DFT results

Compound	Space group	System	Method	Result	experiment
VTeSe	P2/m	-	rVV10	average DOS within approximately ±0.4 eV of the Fermi level 0.770 states/eV per atom; near-EF spin polarization 28.95 %; largest atomic spin magnetic moment 1.191 μB	-
monoclinic MnNi5	P2/m, no. 10	-	DFT-PBEsol	average DOS within approximately ±0.4 eV of the Fermi level 1.301 states/eV per atom; near-EF spin polarization -12.38 %; largest atomic spin magnetic moment 3.027 μB	-
tetragonal MoFe3Si2	P4/mmm, no. 123	-	rev-vdW-DF2	average DOS within approximately ±0.4 eV of the Fermi level 0.635 states/eV per atom	-
orthorhombic Ir (iridium)	Cmcm, no. 63	-	r²SCAN+SOC	average DOS within approximately ±0.4 eV of the Fermi level 1.159 states/eV per atom	-
rhombohedral CaNi4S6O2	R-3m, no. 166	-	HSE03	average DOS within approximately ±0.4 eV of the Fermi level 0.252 states/eV per atom; near-EF spin polarization 95.79 %; largest atomic spin magnetic moment 1.042 μB	-
orthorhombic ZrNbB4	Pmma, no. 51	2 + 2 superlattice	SCAN	average DOS within approximately ±0.4 eV of the Fermi level 0.259 states/eV per atom	-
tetragonal La4Pd3O8	I4/mmm, no. 139	-	r²SCAN+SOC	average DOS within approximately ±0.4 eV of the Fermi level 0.148 states/eV per atom	-
orthorhombic WOF3	Cmcm, no. 63	-	DFT-r2SCAN	average DOS within approximately ±0.4 eV of the Fermi level 0.551 states/eV per atom	-
tetragonal Sc2ZnIn	P4/mmm, no. 123	-	LDA (VWN)	average DOS within approximately ±0.4 eV of the Fermi level 0.721 states/eV per atom	-
Sc4HfTiCo6	I4/mmm	-	DFT-PBEsol	average DOS within approximately ±0.4 eV of the Fermi level 0.647 states/eV per atom; near-EF spin polarization 15.66 %; largest atomic spin magnetic moment 0.566 μB	-
monoclinic LaIr	C2/m, no. 12	-	optB88-vdW	average DOS within approximately ±0.4 eV of the Fermi level 0.979 states/eV per atom	-
delta-AuSn	P63/mmc	-	DFT-r2SCAN	average DOS within approximately ±0.4 eV of the Fermi level 0.320 states/eV per atom	-
orthorhombic ScRh5	Cmmm, no. 65	-	LAK	average DOS within approximately ±0.4 eV of the Fermi level 1.075 states/eV per atom	-
hexagonal TiPdSi	P-6m2, no. 187	on the lattice of ScPdSi	DFT (LDA)	average DOS within approximately ±0.4 eV of the Fermi level 0.690 states/eV per atom	-
monoclinic CoCu5	P2/m, no. 10	-	DFT-r2SCAN	average DOS within approximately ±0.4 eV of the Fermi level 0.382 states/eV per atom; near-EF spin polarization -21.10 %; ω_max(Γ) of the simulation cell 269.2 1/cm; largest atomic spin magnetic moment 1.869 μB	-
Co2B	I4/mcm	-	DFT-PBEsol	average DOS within approximately ±0.4 eV of the Fermi level 1.061 states/eV per atom; near-EF spin polarization -47.30 %; largest atomic spin magnetic moment 0.950 μB	ordered moment 0.8 μB (tetragonal CuAl2-type, for Co)
orthorhombic ordered NbAs0.125P0.875	Cmm2, no. 35	+0.8% biaxial strain in the (010) plane	DFT-PBEsol	average DOS within approximately ±0.4 eV of the Fermi level 0.264 states/eV per atom; E_strain 2.046 meV per atom; mean in-plane stress σ∥ (positive = tensile) 2.504 GPa	-
monoclinic Mo2WRu3Ni6	C2/m, no. 12	-3.6% biaxial strain in the (001) plane	HISS	average DOS within approximately ±0.4 eV of the Fermi level 0.478 states/eV per atom; E_strain 65.67 meV per atom; mean in-plane stress σ∥ (positive = tensile) -26.01 GPa	-
La2PtSi3	C2	-	DFT-r2SCAN	average DOS within approximately ±0.4 eV of the Fermi level 0.444 states/eV per atom; ω_max(Γ) of the simulation cell 389.3 1/cm	-
trigonal Mn5HgS2Te4	P3m1, no. 156	on the lattice of Cd5HgS2Te4	DFT-PBEsol	average DOS within approximately ±0.4 eV of the Fermi level 0.436 states/eV per atom; near-EF spin polarization -77.18 %; largest atomic spin magnetic moment 4.538 μB	-
orthorhombic Ti4CoCuAl4	Amm2, no. 38	-	DFT-r2SCAN	average DOS within approximately ±0.4 eV of the Fermi level 0.731 states/eV per atom; ω_max(Γ) of the simulation cell 345.9 1/cm; mixing energy relative to Ti2CoAl2 and Ti2CuAl2 in the I4mm structure 15.30 meV per atom	-
NbWMo4	P-1	-	DFT (LDA)	average DOS within approximately ±0.4 eV of the Fermi level 0.541 states/eV per atom	-
orthorhombic Hf2NbRh6Zn3	Immm, no. 71	-	HSEsol	average DOS within approximately ±0.4 eV of the Fermi level 0.295 states/eV per atom	-
NbIr3	R-3m	-	MS1	average DOS within approximately ±0.4 eV of the Fermi level 0.412 states/eV per atom	-
tetragonal Hf3TaIn8	I4/mmm, no. 139	-	rev-vdW-DF2	average DOS within approximately ±0.4 eV of the Fermi level 0.602 states/eV per atom	-
tetragonal Pb3GeTe8	P422, no. 89	-	r²SCAN+SOC	average DOS within approximately ±0.4 eV of the Fermi level 0.182 states/eV per atom	-
orthorhombic ZrVCo	Imma, no. 74	-	TPSS	average DOS within approximately ±0.4 eV of the Fermi level 1.116 states/eV per atom	-
tetragonal Ga7PBi6	I-4m2, no. 119	-	DFT-r2SCAN	average DOS within approximately ±0.4 eV of the Fermi level 0.091 states/eV per atom	-
orthorhombic Nb3V2Cr	Cmmm, no. 65	-	LDA (VWN)	average DOS within approximately ±0.4 eV of the Fermi level 1.396 states/eV per atom	-
L12 Cu3Al	-	-	DFT-r2SCAN	average DOS within approximately ±0.4 eV of the Fermi level 0.291 states/eV per atom	-
monoclinic In2Al2N3As	Pm, no. 6	-	r²SCAN-L	average DOS within approximately ±0.4 eV of the Fermi level 0.127 states/eV per atom	-
monoclinic Sc3Co6In2Ga	C2/m, no. 12	-	DFT (LDA)	average DOS within approximately ±0.4 eV of the Fermi level 0.519 states/eV per atom	-